formula & symmetry & system & method & remark & result & lab value \\
\hline
triclinic In2Ga4ScAlS12 & P1, triclinic & - & PBEsol & - & calculated smallest direct gap 1.192 eV & - \\
ScAlO3 & R32 & - & MACE-MPA-0 (machine-learned potential) & - & formation enthalpy -3.35 eV/atom & - \\
YPt$_2$InSb & P4/nmm & - & PBEsol & - & lowest optical phonon frequency at Γ (imaginary shown as negative) -59.27 cm⁻¹ & - \\
MnAu & Pm$\bar{3}$m & - & PBE & not the ground state & formation enthalpy -0.03 eV/atom & - \\
SiO2 & Fd-3m & +2.4% uniaxial strain along [111], other dimensions held & Vashishta (force field) & without LO-TO splitting & highest-frequency Γ mode without LO–TO splitting 533 cm⁻¹ & unstrained SiO2 (P42/mnm): highest zone-centre phonon = 966.2 cm⁻¹ (Raman) \\
pyrochlore Cd$_2$Sb$_2$O$_7$ & - & - & MACE-MPA-0 (machine-learned potential) & - & K$_0$ 146 GPa & - \\
MoSiC2 & P-4m2 & - & PBE & - & second-order elastic constant C$_{13}$ 165.7 GPa; second-order elastic constant C$_{33}$ 340.8 GPa; second-order elastic constant C$_{44}$ 67.47 GPa & - \\
Pt$_6$GeSi$_2$ & P$\bar{6}$2m & -1% (0001) biaxial strain & PET-OMat-S (machine-learned potential) & - & volume 15.2 Å³ per atom & - \\
NaZn$_2$Ge$_2$ & I4/mmm & - & r²SCAN+rVV10 & - & N(E) within ~0.2 eV of E$_F$ 0.185 states/eV per atom & - \\
PtCu & Pm-3m & - & r2SCAN & doubtful: it includes the strain energy of another functional's geometry & formation enthalpy -0.12 eV/atom & - \\
CoAg & Pm$\bar{3}$m & - & PBE & without LO-TO splitting & highest-frequency Γ mode without LO–TO splitting 209 cm⁻¹ & - \\
beta-TaNO & P2$_1$/c & - & MACE-MPA-0 (machine-learned potential) & - & volume 10.9 Å³ per atom & volume = 10.76 Å³/atom (diffraction) \\